Calculated properties

a learned potential, on a structure that the potential relaxed and DFT didn't predicts that Ba₃Mn₂S₆Zn (space group C2) has a V_MLIP (MLIP-relaxed geometry, not DFT-relaxed) of 27.77 Å^3/atom, an energy of formation ΔE_f from a machine-learned interatomic potential at the geometry optimized with that potential rather than DFT of -1.719 eV per atom and an energy relative to competing phases from a machine-learning potential, on a geometry optimized with the potential but not with DFT of 81 meV/atom.
r²SCAN+U predicts that CrK₃O₄ (space group Pnma) has an enthalpy of formation of -2.00 eV per atom.
DFT-r2SCAN gives Fe₃Sb₂ (space group P6̄m2) a magnetic moment per atom of 1.51 Bohr magnetons per atom.
DFT-PBE predicts that Ge₆Ru₇U₄ (space group Im3̄m) has a ρ_calc of 12.09 g/cm^3, a formation energy with respect to competing phases of -113 meV/atom, a cohesion energy of 6.07 eV per atom and a N(E_F) of 1.37 per eV per atom.
r²SCAN+U gives CoAsO4 (space group P312) (remark: the magnetic order is undecided) a magnetic moment per atom of 0.00 Bohr magnetons per atom.
DFT-r2SCAN predicts that Ga₂MnTc (space group Fm3̄m) has an atomic volume of 14.0 Å^3/atom.
DFT-r2SCAN gives AsNi₂Se (space group P6̄m2) an atomic volume of 14.7 Å^3/atom.
DFT-r2SCAN predicts that NbNiP₂ (space group Pnma) has an atomic volume of 13.7 Å^3/atom. As measured, it has a volume of 13.78 Å³/atom (diffraction).
r²SCAN+rVV10 gives B₃I₄S₃Se₂ (space group P2/m) a magnetic moment per atom of 0.00 Bohr magnetons per atom.
r²SCAN+rVV10 predicts that K2NaInBi2 (space group P-4m2) has a shear modulus of 12 GPa and a Young's modulus E of 30 GPa.
r²SCAN+D4 gives F₃O₅P₃ (space group P1) a magnetic moment per atom of 0.00 Bohr magnetons per atom.
r²SCAN+D4 predicts that AlBr₅Sb₂Te₂ (space group P1̄) has a magnetic moment per atom of 0.00 Bohr magnetons per atom.